Computed values

Task: estimate the PBEsol result for Pt4 Sc5 Zn1 (space group P4/mmm).
Answer: formation energy -1.05 eV per atom

Task: estimate the r2SCAN-L result for Ag3 Hf4 Ru1 (space group P4/mmm).
Answer: volume 19.0 Å³ per atom

Task: estimate the r2SCAN result for Cd1 Hg2 Mg1 S4 (space group Pmm2).
Answer: volume 25.0 Å³ per atom

Q: What does MACE-MPA-0 (machine-learned potential) give for Ga3 Ge2 Ru1 Sc3 (space group P-62m)?
A: The volume is 17.5 Å³ per atom.

Task: estimate the r2SCAN result for ScNb4 (space group C2/m).
Answer: density 7.366 g/cm³, mean distance to the nearest neighbour 2.824 Å, lattice constant a 14.06 Å, lattice constant b 4.760 Å, lattice constant c 2.824 Å and β of the conventional cell 96.50 °

Q: What does r2SCAN+D4 give for carbon dioxide (space group P42/mnm)?
A: The volume is 13.5 Å³ per atom.
In the lab, CO2 (Pa-3) shows a volume of 14.82 Å³/atom (150 K, diffraction).

Q: What does PBEsol give for Ga1 In1 O6 Sc2 (space group R3)?
A: The elastic constant C33 is 252.3 GPa, the elastic constant C44 is 72.99 GPa, the Poisson's ratio (Hill average) is 0.325, the longitudinal speed of sound in a polycrystal is 7.259 km/s, the transverse speed of sound in a polycrystal is 3.699 km/s and the elastic Debye temperature is 547.9 K.

Task: estimate the r2SCAN result for a 2D sheet of Hf1 S6 Ta1 Zr1 (+2.4% equibiaxial in-plane strain).
Answer: computed band gap 0.00 eV